First-principles data

SrAsNO2 in P4/mmm; DFT (PBEsol); theoretical electronic band gap: 0.0 eV
PbGa2Te4 in I-4m2; DFT (PBEsol); lowest Γ-point phonon frequency excluding acoustic modes (imaginary reported as negative): -83.19 cm-1
Al3PAs2 in I-4m2, -1.5% uniaxial strain along [100]; DFT (PBE); lattice constant c: 17.06 Å; ρ$_{calc}$: 3.233 g/cm^3; ⟨d$_{NN}$⟩: 2.429 Å; minimum distance from As to its nearest neighbors: 2.456 Å; d$_{max}$ from As to its first coordination shell: 2.466 Å; mean strain normal to the load axis: 0.364 %
α-cadmium diphosphide; DFT (PBEsol); volume: 23 Å³ per atom; vs measured: volume = 23.07 Å³/atom (diffraction)
HgZnPI in Pmm2, #25, -1% (001) biaxial strain; DFT-LDA; direction-averaged hole mass m$_h$ (harmonic mean): 0.331 m_e; elastic strain energy: 1.300 meV/atom; average in-plane stress (tensile positive): -0.793 GPa
Al$_6$NP$_2$As$_3$ in P3m1, #156; DFT (PBEsol); E$_f$: -0.5 eV per atom
Al$_3$PAsSb in Cm, #8, same cell size and shape as Ga$_3$PAsSb; DFT (PBEsol); lowest Γ-point phonon frequency excluding acoustic modes (imaginary reported as negative): 71.42 cm-1
Sc$_3$PTe$_7$ in R3m, #160, P = 4 GPa; DFT (PBE); ρ$_{calc}$: 5.536 g/cm^3; ⟨d$_{NN}$⟩: 2.710 Å; first-shell ⟨d⟩ at the Te site: 2.764 Å
SiGe in P3m1, #156, +1.6% (0001) biaxial strain; Tersoff (force field); lowest Γ-point phonon frequency excluding acoustic modes (imaginary reported as negative): 76.79 cm-1
ZrTi7Si8 in Pmmm; PET-OMAD-S (machine-learned potential) (remark: without LO-TO splitting); ω$_{max}$(Γ): 382 cm-1
Fe$_3$PtB$_2$ in Fmm2, #42; TPSS; theoretical electronic band gap: 0.0 eV
SrGa$_2$Al$_2$ in Imm2, #44; PET-MAD-S 1.6 (machine-learned potential); volume: 21 Å³ per atom
L12 TaCo$_3$; DFT (PBE); a: 3.631 Å; ρ$_{calc}$: 12.41 g/cm^3; ⟨d$_{NN}$⟩: 2.568 Å; vs measured: a = 3.647 Å (α, fcc), density = 12.25 g/cm³ (α, Cu3Au type, X-ray density, metastable phase, X-ray diffraction)
Zr$_2$WVSe$_8$, free-standing 2D crystal; DFT-LDA; spin polarization near the Fermi level: 14.92 %; largest atomic spin magnetic moment: 0.821 μ_B
tantalum phosphide (TaP) in P$\bar{6}$m2, #187; PET-MAD-S 1.6 (machine-learned potential); volume: 16 Å³ per atom
Mn$_3$IrN in P$\bar{4}$m2, #115, uniaxial strain ε = -1.6% along [100]; DFT (PBE); volume: 11 Å³ per atom; vs measured: unstrained Mn3IrN (Pm-3m): volume = 11.98 Å³/atom (diffraction)